First-principles data

According to DFT (r2SCAN), TaNi2Cu (Pmmm) (on the lattice of TaPt2Cu) has a N(E) within ~0.2 eV of E_F of 0.800 states/eV per atom and an avg. Fermi velocity v_F of 3.442 10⁵ m/s.
At the WC level, ordered Ba0.5Sr0.5Zn2 (Imm2, no. 44) shows a N(E) within ~0.2 eV of E_F of 0.620 states/eV per atom.
According to DFT-PBEsol, Mg4IrRhSn2 (P-6m2, no. 187) has a N(E) within ~0.2 eV of E_F of 0.402 states/eV per atom, a polycrystalline shear modulus in the Voigt-Reuss-Hill approximation of 42.94 GPa, a Young's modulus (Voigt–Reuss–Hill average) of 112.1 GPa, a stiffness matrix element C11 of 185.5 GPa, a stiffness matrix element C12 of 110.3 GPa and a stiffness matrix element C13 of 43.80 GPa.
At the DFT-PBEsol level, Ti3Ir2AgGaAl2 (Amm2, no. 38) shows a N(E) within ~0.2 eV of E_F of 0.488 states/eV per atom, a polycrystalline shear modulus in the Voigt-Reuss-Hill approximation of 85.26 GPa, a Young's modulus (Voigt–Reuss–Hill average) of 219.6 GPa, a Poisson's ratio ν_H in the Hill approximation of 0.288, a polycrystalline longitudinal sound velocity of 5.570 km s⁻¹ and a transverse acoustic velocity v_T in polycrystalline form of 3.040 km s⁻¹.
At the hybrid DFT (HSE06) level, AuRhIn2 (P4/mmm) (on the lattice of IrRhIn2) shows a N(E) within ~0.2 eV of E_F of 0.272 states/eV per atom and an avg. Fermi velocity v_F of 10.31 10⁵ m/s.
At the hybrid DFT (HSE06) level, TiMoIr3Co3 (P-4m2, no. 115) shows a N(E) within ~0.2 eV of E_F of 0.319 states/eV per atom.
At the HSEsol+SOC level, PtZn2In (I-4m2, no. 119) shows a N(E) within ~0.2 eV of E_F of 0.140 states/eV per atom.
At the MS0 level, Au (Fm-3m, no. 225) (under uniaxial strain of +1.5% in the [111] direction, other dimensions fixed) shows a N(E) within ~0.2 eV of E_F of 0.283 states/eV per atom, an avg. Fermi velocity v_F of 13.46 10⁵ m/s, a direction-averaged Drude plasma frequency of 8.988 eV, a Drude plasma frequency for light polarized in the basal plane of 9.027 eV, an ω_p ∥ c of 8.910 eV and a bulk resistivity × MFP, directional mean of 8.347 10⁻¹⁶ Ω m². When unstrained Au (Fm-3m) is measured, the plasma energy is 9.03 eV (Drude fit by eye to infrared optical constants), the plasma energy is 9 eV and the plasma energy is 9.1 eV (Drude model parameter).
At the DFT (r2SCAN) level, Hf2NiSi2 (Immm, no. 71) shows a N(E) within ~0.2 eV of E_F of 0.574 states/eV per atom.
According to LAK, AlGa3N2As2 (P3m1, no. 156) has a N(E) within ~0.2 eV of E_F of 0.060 states/eV per atom.
According to HISS, Zr2Mo3Ir (R-3m, no. 166) (+3% shear, axes [11-20] and [1-100]) has a N(E) within ~0.2 eV of E_F of 0.575 states/eV per atom, an energy difference ΔE with respect to the unstrained lattice of 3.161 meV per atom and a shear stress of 1.910 GPa.
At the optPBE-vdW level, AgHgBi2As2 (Pm, no. 6) shows a N(E) within ~0.2 eV of E_F of 0.377 states/eV per atom.
At the DFT (LDA) level, V3Cu2 (I4/mmm, no. 139) (pressurized to 9 GPa) shows a N(E) within ~0.2 eV of E_F of 0.685 states/eV per atom.
According to DFT (r2SCAN), LuAs2P (Pm, no. 6) has a N(E) within ~0.2 eV of E_F of 0.046 states/eV per atom.
At the DFT-PBEsol level, NiPtH6 (R-3, no. 148) shows a N(E) within ~0.2 eV of E_F of 0.163 states/eV per atom.
At the WC level, NaIr2 (Fd-3m, no. 227) shows a N(E) within ~0.2 eV of E_F of 1.766 states/eV per atom.
According to DFT (r2SCAN), SrCaIr4Ge4 (Cmmm, no. 65) ((001) plane strained biaxially by +1%) has a N(E) within ~0.2 eV of E_F of 0.252 states/eV per atom, an energy difference ΔE with respect to the unstrained lattice of 2.814 meV per atom and a half-trace of the in-plane stress tensor (compression negative) of 2.384 GPa.
According to DFT-PBEsol, Nb2B (R3m, no. 160) has a N(E) within ~0.2 eV of E_F of 0.769 states/eV per atom.
At the r2SCAN+SOC level, HfTi2O (Cmmm) shows a N(E) within ~0.2 eV of E_F of 0.472 states/eV per atom.
At the DFT-PBEsol level, SrCaCuGa (Amm2, no. 38) shows a N(E) within ~0.2 eV of E_F of 0.812 states/eV per atom, an avg. Fermi velocity v_F of 3.932 10⁵ m/s, a polycrystalline shear modulus in the Voigt-Reuss-Hill approximation of 10.28 GPa, a Young's modulus (Voigt–Reuss–Hill average) of 27.85 GPa, a direction-averaged Drude plasma frequency of 4.225 eV and a bulk resistivity × MFP, directional mean of 14.43 10⁻¹⁶ Ω m².
According to DFT (r2SCAN), Ta2WTi3 (Amm2, no. 38) (lattice fixed to that of Ta2WMo3) has a N(E) within ~0.2 eV of E_F of 1.317 states/eV per atom, a direction-averaged Drude plasma frequency of 5.152 eV and a bulk resistivity × MFP, directional mean of 7.296 10⁻¹⁶ Ω m².
At the DFT (r2SCAN) level, B2 IrAl (Pm-3m, no. 221) (under uniaxial strain of -2.25% in the [001] direction, other dimensions fixed) shows a N(E) within ~0.2 eV of E_F of 0.276 states/eV per atom, an avg. Fermi velocity v_F of 3.500 10⁵ m/s, an energy difference ΔE with respect to the unstrained lattice of 9.153 meV per atom and a σ (uniaxial, tension positive) of -10.22 GPa.
At the DFT-PBEsol level, Ca2ZnCd3Ga2Al2 (C2) (+1.5% shear strain between [001] and [010]) shows a N(E) within ~0.2 eV of E_F of 0.328 states/eV per atom, an energy difference ΔE with respect to the unstrained lattice of 0.426 meV per atom and a shear stress of 0.463 GPa.
At the DFT (r2SCAN) level, Sn3PbSi (R3m) shows a N(E) within ~0.2 eV of E_F of 0.104 states/eV per atom.